First-principles data

- W2NbAl (P4_2/mmc, No. 131): PBEsol elastic constant C44 107.2 GPa, Poisson's ratio (Voigt–Reuss–Hill average) 0.269, aggregate compressional wave velocity VP 5.634 km/s, S-wave velocity of the polycrystalline material 3.165 km/s, θD from elastic constants 418.8 K
- cubic perovskite KZnF3, pressurized to 20 GPa: MACE-MPA-0 (machine-learned potential) average volume per atom 11.7 Å³ per atom [observed: KZnF3 (Pm-3m) at ambient pressure: volume = 13.29 Å³/atom (diffraction)]
- Rb2ZrClBr5 (I4mm, No. 107): LDA formation energy per atom -1.97 eV/atom
- WC-type NbN, biaxial ε∥ = -1%, (10-10) plane: PBEsol near-Fermi-level density of states (DOS, window half-width ≈ 0.2 eV) 0.128 states/eV per atom, direction-averaged ωp 1.790 eV, ρ0λ averaged over transport directions 52.81 10⁻¹⁶ Ω m², elastic strain energy 5.000 meV per atom, mean in-plane stress (negative in compression) -7.645 GPa [observed: NbN (Fm-3m): plasma energy = 8.89 eV (film, Drude-Lorentz fit to a published dielectric function)]